Simulation summary

Mg2ZnIn (Cmmm); vdW-DF3-opt1; mean atomic volume: 20.0 Å³/atom
Hf2BiNaO6 (#44); MACE-MPA-0 (machine-learned potential); mean atomic volume: 13.5 Å³/atom
SC16 GaAs, (111) biaxial strain, ε = +0.75%; DFT (PBEsol); mean atomic volume: 21.0 Å³/atom [lab value: unstrained GaAs (F-43m): volume 22.59 Å³/atom (diffraction)]
AlTlO2 (#194); DFT (PBEsol); mean atomic volume: 12.5 Å³/atom [lab value: AlTlO2 (R-3m): volume 14.90 Å³/atom (diffraction)]
Al2BSb3 (#119); DFT-LDA; mean atomic volume: 24.4 Å³/atom
ordered Zr2Fe2Al0.5Ga0.5 (#12); HSE06 hybrid DFT; mean atomic volume: 15.9 Å³/atom
Pd2VMg (#123); HISS; mean atomic volume: 14.6 Å³/atom
cubic CaSiO3 perovskite (#221), (110) biaxial strain, ε = +3%; DFT (PBEsol); mean atomic volume: 9.5 Å³/atom [lab value: unstrained CaSiO3 (P-1): volume 13.26 Å³/atom (diffraction)]
Y2C (#164); PET-OMAD-S (machine-learned potential); mean atomic volume: 22.7 Å³/atom [lab value: Y2C (R-3m): volume 22.71 Å³/atom (diffraction)]
TiS2 (#136), at a pressure of 6 GPa; r2SCAN meta-GGA; mean atomic volume: 18.5 Å³/atom [lab value: TiS2 (C2/m) at ambient pressure: volume 39.12 Å³/atom (diffraction)]
Cu2SrO2 (#141), +1% [001] uniaxial strain; TM; mean atomic volume: 14.3 Å³/atom
Li2ZrI6 (R-3); HSE06+D3; mean atomic volume: 35.0 Å³/atom
Ni2TiCoN (#123); MACE-MPA-0 (machine-learned potential); mean atomic volume: 10.9 Å³/atom
MgHf2B6 (P6/mmm); HSE06 hybrid DFT; mean atomic volume: 9.8 Å³/atom
ZnCu2Br4 (#111), at a pressure of 1.5 GPa; GFN1-xTB (tight binding); mean atomic volume: 25.5 Å³/atom
BiAuCs2 (#63); HSE06 hybrid DFT; mean atomic volume: 45.3 Å³/atom